Simulation summary

| Formula | Symmetry | System | Method | Remark | Result | expt. |
|---|---|---|---|---|---|---|
| Mo2PdTe3Se3 | R3 | - | rVV10 | doubtful | volume 24.7 Å³ per atom | - |
| CsRbV2N4 | #216 | uniaxial strain ∥ [110]: -2% | DFT-PBEsol | without LO-TO splitting | highest zone-center phonon 1065 cm⁻¹ | - |
| MgCdSc8Zr2 | I4/mmm | - | vdW-DF2 | - | density of states within about 0.4 eV of the Fermi level 1.541 states/eV per atom; energy of mixing from MgSc4Zr and CdSc4Zr in the P4/mmm structure -5.329 meV/atom | - |
| c-boron arsenide | - | uniaxial strain ∥ [001]: +1.5% | hybrid DFT (HSE06) | - | theoretical smallest direct gap 4.007 eV; energy relative to the unstrained cell 2.555 meV/atom; uniaxial stress, positive in tension 4.036 GPa | unstrained BAs (zinc blende, F-43m): smallest direct gap = 4.12 eV (300 K, spectroscopic ellipsometry) |
| RuCu8 | I4/mmm | at 12 GPa | DFT (r2SCAN) | - | change in volume -5.708 % | - |
| B3As2Sb | Imm2 | +3% uniaxial strain along [010] | hybrid DFT (HSE06) | - | theoretical band gap 1.24 eV | - |
| anti-NiAs-type niobium nitride | - | - | PBEsol+DMFT | - | largest lasting moment of a d shell in the paramagnet 0.000 μB; largest instantaneous moment of a d shell 1.565 μB; mass enhancement of the quasiparticles 1.072 | - |
| monoclinic gallium(III) selenide | - | +3% isotropic strain within the (010) plane | DFT (LDA) | - | volume 24.6 Å³ per atom | unstrained Ga2Se3 (Cc): volume = 24.56 Å³/atom (diffraction) |
| TiSiC2 | #26 | - | SevenNet-0 (machine-learned potential) | doubtful: the cell is unstable against strain in DFT | bulk modulus 158 GPa | - |
| AgPd2Sn | #123 | - | DFT-PBEsol | - | transverse speed of sound in a polycrystal 1.492 km/s; elastic Debye temperature 198.7 K | - |
| Sc4HfZrCo6 | #139 | - | MACE-MPA-0 (machine-learned potential) | - | volume 15.5 Å³ per atom | - |
| SrYAl4 | #216 | -1% isotropic strain within the (110) plane | hybrid DFT (HSE06) | without LO-TO splitting | highest zone-center phonon 355 cm⁻¹ | - |
| Ca3Hf2O7 | I4/mmm | - | WC | - | electron effective mass 0.50 electron masses | - |
| Hf2BSe | #160 | - | DFT (r2SCAN) | - | resistivity from phonons at 300 K (in the basal plane) 26.88 μΩ cm; resistivity from phonons at 300 K (along c) 105.4 μΩ cm; electron-phonon coupling constant λ 0.411; electrons' mean free path at 300 K 4.962 nm | - |
| NiAs-type MgTe | P63/mmc | - | hybrid DFT (HSE06) | - | theoretical band gap 1.50 eV | MgTe (phase not stated): band gap = 3.5 eV (approximate value) |
| Sc4In2AlN7 | #160 | - | DFT (r2SCAN) | - | lowest optical phonon at the zone centre (negative if imaginary) 73.06 cm⁻¹; mean lattice thermal conductivity at 300 K 8.066 W/(m K); lattice thermal conductivity across the c axis at 300 K 8.772 W/(m K); mean lattice thermal conductivity at 300 K with a single isotope of each element 8.071 W/(m K) | - |